DFT results

PBEsol run on trigonal STe2Zn3 (space group P3m1) finished: lattice parameter along the a axis = 4.128 Å, c-axis lattice parameter = 20.33 Å, calculated density = 5.353 g/cm³, average nearest-neighbor distance ⟨d_NN⟩ = 2.474 Å
r²SCAN run on rhombohedral Ag6F8Sr (space group R-3) (remark: doubtful) finished: lattice parameter along the a axis = 9.484 Å, c-axis lattice parameter = 9.028 Å
r2SCAN+D3(BJ) run on C4H4TlI3N2 (space group P-1), +1.5% uniaxial strain along [010] finished: lattice parameter along the a axis = 7.393 Å, length of lattice vector b = 9.648 Å, c-axis lattice parameter = 9.625 Å, calculated density = 3.776 g/cm³, average nearest-neighbor distance ⟨d_NN⟩ = 1.571 Å, shortest N–neighbor distance in the first coordination shell = 1.330 Å
r²SCAN run on VAs (space group I41md) finished: lattice parameter along the a axis = 3.291 Å, c-axis lattice parameter = 11.06 Å, calculated density = 6.980 g/cm³, average nearest-neighbor distance ⟨d_NN⟩ = 2.482 Å [lab value: VAs (Pnma): density 6.28 g/cm³]
r2SCAN+D3(BJ) run on C14H12F12I2N2 (space group P-1), at 4 GPa finished: lattice parameter along the a axis = 4.759 Å, length of lattice vector b = 8.996 Å, c-axis lattice parameter = 10.10 Å, calculated density = 2.816 g/cm³, average nearest-neighbor distance ⟨d_NN⟩ = 1.255 Å, shortest I–neighbor distance in the first coordination shell = 2.154 Å [lab value: C14H12F12I2N2 (P-1): a = 5.241, b = 9.739, c = 10.387 Å (single crystal, 90 K, single-crystal XRD, on the paper's own axes)]
PBEsol run on AuIn (space group P21/m) finished: lattice parameter along the a axis = 3.621 Å, length of lattice vector b = 4.272 Å, c-axis lattice parameter = 5.599 Å, calculated density = 12.63 g/cm³, average nearest-neighbor distance ⟨d_NN⟩ = 2.792 Å, lattice angle β of the conventional cell = 108.9 °
PBEsol run on monoclinic Ag2AuTe2 (space group C2/m), biaxial ε_∥ = +2.4%, (010) plane finished: lattice parameter along the a axis = 11.95 Å, length of lattice vector b = 4.885 Å, c-axis lattice parameter = 9.409 Å, calculated density = 9.277 g/cm³, average nearest-neighbor distance ⟨d_NN⟩ = 2.761 Å, shortest Au–neighbor distance in the first coordination shell = 2.732 Å
r²SCAN run on orthorhombic AgCoCuSn (space group Pmmm) finished: lattice parameter along the a axis = 3.504 Å, length of lattice vector b = 3.960 Å, c-axis lattice parameter = 4.253 Å, calculated density = 9.820 g/cm³, average nearest-neighbor distance ⟨d_NN⟩ = 2.644 Å, shortest Cu–neighbor distance in the first coordination shell = 2.644 Å
r²SCAN run on SrAuP (space group P63/mmc) finished: lattice parameter along the a axis = 4.344 Å, c-axis lattice parameter = 8.504 Å, calculated density = 7.542 g/cm³, average nearest-neighbor distance ⟨d_NN⟩ = 2.768 Å
r²SCAN run on Co6Ta7 mu phase, pressurized to 6 GPa finished: lattice parameter along the a axis = 4.896 Å, c-axis lattice parameter = 25.85 Å, calculated density = 15.04 g/cm³, average nearest-neighbor distance ⟨d_NN⟩ = 2.519 Å, shortest Co–neighbor distance in the first coordination shell = 2.391 Å, longest Co–X distance (X = first-shell neighbor) = 2.979 Å
PBEsol run on NaCrSe2 (space group P-3m1) finished: lattice parameter along the a axis = 3.707 Å, c-axis lattice parameter = 6.813 Å, calculated density = 4.771 g/cm³, average nearest-neighbor distance ⟨d_NN⟩ = 2.639 Å
r²SCAN run on monoclinic Ge6SSe2Te3 (space group C2/m), pressurized to 0.5 GPa finished: lattice parameter along the a axis = 21.08 Å, length of lattice vector b = 4.069 Å, c-axis lattice parameter = 7.014 Å, calculated density = 5.898 g/cm³, average nearest-neighbor distance ⟨d_NN⟩ = 2.811 Å, shortest Se–neighbor distance in the first coordination shell = 2.790 Å
r2SCAN+D3(BJ) run on hexagonal Sb2Te (space group P-3m1), pressurized to 1 GPa finished: lattice parameter along the a axis = 4.290 Å, c-axis lattice parameter = 17.39 Å, calculated density = 6.668 g/cm³, average nearest-neighbor distance ⟨d_NN⟩ = 2.976 Å, average Sb-site bond length (first coordination sphere) = 2.991 Å [lab value: Sb2Te (P-3m1) at ambient pressure: a = 4.272, c = 17.633 Å]
r²SCAN run on orthorhombic GeNi5 (space group Cmme), without spin polarization finished: lattice parameter along the a axis = 5.018 Å, length of lattice vector b = 6.814 Å, c-axis lattice parameter = 7.600 Å, calculated density = 9.357 g/cm³, average nearest-neighbor distance ⟨d_NN⟩ = 2.460 Å
r2SCAN+D3(BJ) run on NbW2MoS8 (space group Pmm2) finished: lattice parameter along the a axis = 3.214 Å, length of lattice vector b = 12.20 Å, c-axis lattice parameter = 5.567 Å, calculated density = 6.187 g/cm³, average nearest-neighbor distance ⟨d_NN⟩ = 2.412 Å, shortest S–neighbor distance in the first coordination shell = 2.404 Å
r²SCAN run on Ruddlesden–Popper Sr3Ti2O7 (space group I4/mmm), -4.5% biaxial strain in the (110) plane finished: lattice parameter along the a axis = 3.882 Å, c-axis lattice parameter = 19.47 Å, calculated density = 5.342 g/cm³, average nearest-neighbor distance ⟨d_NN⟩ = 2.051 Å, shortest Sr–neighbor distance in the first coordination shell = 2.339 Å, longest Sr–X distance (X = first-shell neighbor) = 2.857 Å [lab value: unstrained Sr3Ti2O7 (I4/mmm): a = 3.899, c = 20.31 Å (X-ray and neutron powder diffraction)]